First-principles data

Ba$_{2}$CrPuO$_{6}$ [Fm-3m, no. 225] by hybrid DFT (HSE06) -> computed minimum direct energy gap 2.72 eV
Hf$_{3}$NbZn$_{2}$ [P4/mmm, no. 123] by DFT (r2SCAN) -> modulus of the zinc nuclear quadrupole coupling e²Qq/h 2.45 MHz, highest Zn NQR frequency 0.734 MHz
Fe$_{2}$Ni$_{8}$Al [C2/m, no. 12] by DFT (r2SCAN) -> modulus of rigidity (G) 88.4 GPa, Young modulus 231 GPa, Poisson ratio 0.31, mass per unit volume 8.38 g/cm3, modulus of hydrostatic compression 199 GPa, universal anisotropy index A^U 1.3
HfAlSi [Cmcm] by DFT (r2SCAN) -> principal EFG component V$_{zz}$ at the Hf site 9.30 ×10²¹ V/m², EFG asymmetry parameter η at the Hf site 0.32, modulus of the hafnium nuclear quadrupole coupling e²Qq/h 758 MHz, highest Hf NQR frequency 161 MHz, principal EFG component V$_{zz}$ at the Al site -1.31 ×10²¹ V/m², EFG asymmetry parameter η at the Al site 0.30
C26H34N8NiO6S2 [P-1] by r2SCAN+rVV10 shifted to the HSE06 gap -> n(0) 1.82, high-frequency dielectric constant ε$_{∞}$ 3.31, real part of the complex refractive index at 589 nm 1.91, Δn (long-wavelength limit) 0.535, birefringence (λ = 589 nm) 0.686, direct absorption edge (α = 1 μm⁻¹) 2.85 eV
CsB$_{3}$O$_{3}$F$_{2}$(OH)$_{2}$ [P2$_{1}$/c, no. 14] by DFT (r2SCAN) -> principal EFG component V$_{zz}$ at the Cs site -1.71 ×10²¹ V/m², EFG asymmetry parameter η at the Cs site 0.15, modulus of the cesium nuclear quadrupole coupling e²Qq/h 0.142 MHz, highest Cs NQR frequency 0.030 MHz
Cs2TlCa2F7 [I4/mmm] by DFT (r2SCAN) -> m* of holes parallel to the (001) plane 1.7 m₀
AlCrCl6 [C2] by r2SCAN+U+rVV10 -> net magnetization 0.38 μB per atom
Eu2Hf2O7 [Fd-3m] by DFT (r2SCAN) -> energy separation between the spin-up and spin-down valence band maxima 0.41 eV, energy of the other spin channel's band edge above the conduction band minimum 3.53 eV
Cs3NbPo4 [I-43m] by hybrid DFT (HSE06) -> computed band-gap energy 1.68 eV
alpha-NaVO$_{3}$ [C2/c, no. 15] by DFT (r2SCAN) -> volume per atom 13.8 Å^3/atom; vs measured: NaVO3 (Cc): volume = 13.74 Å³/atom (diffraction)
La$_{12}$Ga$_{5}$Sn [Immm, no. 71] by DFT (r2SCAN) -> nearest-neighbour spacing d(Ga–Ga) 2.58 Å, nearest-neighbour bond length d(La–Ga) 3.07 Å, nearest-neighbour bond length d(La–Sn) 3.54 Å
Sc$_{2}$Mo [P4/nmm, no. 129] by DFT (r2SCAN) -> optical dielectric constant (real part, 633 nm) -0.01, dielectric loss factor ε″ at 633 nm wavelength 18
C13H9CoNO5 [No. 15] by r2SCAN+rVV10 -> site-resolved magnetic moment (Co) 2.55 μ_B
Ba3CaPt2 [C2/m] by r2SCAN+rVV10 -> K$_{0}$ 16 GPa
Rb6TiF12 [R-3] by DFT (r2SCAN) -> volume per atom 21.5 Å^3/atom
K$_{2}$HgBrCl$_{3}$ [R-3m, no. 166] by r2SCAN+rVV10 -> electron effective mass in the ab plane 0.51 m₀, c-axis electron effective mass 0.46 m₀
SnClF [Pnma, no. 62] by hybrid DFT (HSE06) -> computed band-gap energy 4.24 eV
C$_{20}$H$_{28}$CuNa$_{2}$O$_{26}$ [C2/m, no. 12] by r2SCAN+rVV10 -> m$_{e}$* (DOS) 12 m₀, effective density of states in the conduction band at 300 K 1.1e+21 cm⁻³, energy difference from the first conduction band to the next with the same spin 0.30 eV, energy distance to the bottom of the conduction band of opposite spin 0.31 eV, m*$_{DOS}$,h 13 m₀, valence-band effective DOS at 300 K 1.2e+21 cm⁻³
BaZnMnSe$_{3}$ [Cmcm, no. 63] by r2SCAN+rVV10 shifted to the HSE06 gap -> index of refraction along a at a wavelength of 589 nm 2.66, refractive index at 589 nm for light polarized along b 2.61, refractive index along the c axis at 589 nm 2.68
VCoAl$_{5}$ [P4/mmm, no. 123] by DFT (r2SCAN) -> K$_{0}$ 117 GPa
La$_{6}$CuAl [I4/mmm, no. 139] by DFT (r2SCAN) -> intensity reflection coefficient at 450 nm 62 %, intensity reflection coefficient at 550 nm 62 %, intensity reflection coefficient at 633 nm 64 %, intensity reflection coefficient at 650 nm 64 %
stannite Cu$_{2}$CdSnSe$_{4}$ [I-42m, no. 121], 119Sn Mössbauer effect by DFT (r2SCAN) -> isomer shift (IS) at the Sn site relative to CaSnO$_{3}$ or SnO$_{2}$ 1.90 mm/s, quadrupole splitting (QS) at the Sn site 0.09 mm/s, principal EFG component V$_{zz}$ at the Sn site -1.11 ×10²¹ V/m², EFG asymmetry parameter η at the Sn site 0.00
Ca$_{3}$Mg$_{7}$Ir$_{4}$ [C2/m, no. 12] by DFT (r2SCAN) -> hyperbolic bandwidth 0.00 eV, mean imaginary part of the interband dielectric function from 800 to 2500 nm 41
Li$_{3}$Al(BO$_{3}$)$_{2}$ [P-1, no. 2] by r2SCAN shifted to the HSE06 gap -> direct absorption edge (α = 1 μm⁻¹) 7.38 eV, computed onset–gap separation (E$_{onset}$ − E$_{gap}$) 0.48 eV, direct absorption edge (α = 10 μm⁻¹) 8.69 eV, α$_{direct}$ at λ = 589 nm 0.00 per μm, limiting efficiency of a 0.5-micrometre-thick solar cell based on the direct absorption spectrum 0.0 %
CrRh$_{12}$Zn$_{3}$ [P4/mmm, no. 123] by DFT (r2SCAN) -> density of states at the Fermi energy 0.99 per eV per atom
CaMg$_{2}$TeO$_{6}$ [R3, no. 146] by DFT (r2SCAN) -> principal EFG component V$_{zz}$ at the Ca site 2.14 ×10²¹ V/m², EFG asymmetry parameter η at the Ca site 0.00, modulus of the calcium nuclear quadrupole coupling e²Qq/h 2.11 MHz, highest Ca NQR frequency 0.452 MHz, principal EFG component V$_{zz}$ at the Te site -0.30 ×10²¹ V/m², EFG asymmetry parameter η at the Te site 0.00
CsCdCmTe3 [Cmcm] by r2SCAN+rVV10 -> m$_{e}$* (DOS) 8.8 m₀, effective density of states in the conduction band at 300 K 6.6e+20 cm⁻³, energy difference from the first conduction band to the next with the same spin 0.00 eV, hole mass 0.62 m₀, m*$_{DOS}$,h 0.95 m₀, valence-band effective DOS at 300 K 2.3e+19 cm⁻³
Ba$_{2}$Zn$_{3}$Al [Fmmm, no. 69] by DFT (r2SCAN) -> 5p-projected electron count per Ba site in the occupied bands 6.0, centre of gravity of the occupied Ba 5p states with respect to the Fermi energy -13.90 eV, 3d-projected electron count per Zn site in the occupied bands 10, centre of gravity of the occupied Zn 3d states with respect to the Fermi energy -7.32 eV, 3p-projected electron count per Al site in the occupied bands 3.5, centre of gravity of the occupied Al 3p states with respect to the Fermi energy -1.43 eV
VPdPt$_{14}$ [P4/mmm, no. 123] by DFT (r2SCAN) -> ρ × λ (worst axis) 7.90 ×10⁻¹⁶ Ω m², transport spin polarisation -12 %
Sr$_{2}$Au$_{4}$Zn$_{3}$Sn [P-4m2, no. 115] by DFT (r2SCAN) -> free-carrier plasma energy without interband screening 4.58 eV, minimum principal-axis bare plasma energy ħω_p,min 3.41 eV, lowest plasmon frequency 9.74 eV, −ε$_{1}$/ε$_{2}$ at 633 nm 0.77, α$_{s}$ (opaque sample) 28 %, visible light transmittance of a 10 nm film 25 %
Fe$_{2}$IrPt [Cmmm, no. 65] by DFT (r2SCAN) -> unsigned on-site spin magnetic moment (Fe, w/ SOC) 3.29 μ_B